compound & symmetry & case & functional & result & experiment \\
\hline
Cd$_{8}$S$_{4}$Te$_{3}$Se & P3m1, No. 156 & - & HSE06@PBE & calculated energy band gap 0.85 eV & - \\
AgNaClBr & R3m, No. 160 & +1% isotropic strain within the (0001) plane & PBE+D3 & mean atomic volume 24.0 A^3/atom & - \\
SnGe$_{3}$ (tin germanide) & P$\bar{4}$m2, No. 115 & +1% uniaxial strain parallel to [110] & PBEsol & DOS near E$_{F}$ (about ±0.2 eV) 0.058 states/eV per atom; E$_{strained}$ − E$_{unstrained}$ 0.514 meV/atom; longitudinal stress in uniaxial tension (+) or compression (−) 0.636 GPa & - \\
Zr$_{2}$Ni intermetallic & I4/mcm, No. 140 & - & PET-OMat-S (machine-learned potential) & mean atomic volume 18.5 A^3/atom & volume 18.32 Å³/atom (diffraction) \\
Rb$_{12}$IClBr$_{10}$ & C2/m, No. 12 & at p = 3 GPa & r2SCAN & mean atomic volume 31.3 A^3/atom & - \\
PdAuAg6 & P4/mmm & -2% uniaxial strain along [001] & PBEsol & mean atomic volume 16.3 A^3/atom & - \\
Sn3SiC4 & Amm2 & Imm2 order & PBE & bulk elastic modulus 140 GPa & - \\
GeHfO$_{4}$ & P6$_{3}$mc, No. 186 & - & GW (G0W0 from PBE) & calculated minimum direct band gap 6.926 eV & - \\
Ti$_{2}$RuNiSi$_{2}$ (titanium ruthenium nickel silicide) & P2$_{1}$/m, No. 11 & - & PET-OMat-S (machine-learned potential) & bulk elastic modulus 175 GPa & - \\
SnSe (tin selenide) & - & two-dimensional (2D) nanosheet & HSE06 & ionization potential (IP) 4.40 eV & - \\
GaAlN$_{2}$ (gallium aluminum nitride) & P3m1, No. 156 & - & PET-MAD-S 1.6+D3(BJ) (machine-learned potential) & mean atomic volume 10.8 A^3/atom & - \\
GaInN$_{2}$ (gallium indium nitride) & P4/mmm, No. 123 & lattice parameters set to ScInN$_{2}$ values & PET-OMat-S (machine-learned potential) & Hill-averaged shear modulus G$_{H}$ 87.38 GPa; Hill-averaged Young's modulus 214.3 GPa; elastic modulus C$_{11}$ 293.8 GPa; elastic modulus C$_{12}$ 8.12 GPa; elastic modulus C$_{13}$ 98.65 GPa; elastic modulus C$_{33}$ 177.2 GPa & - \\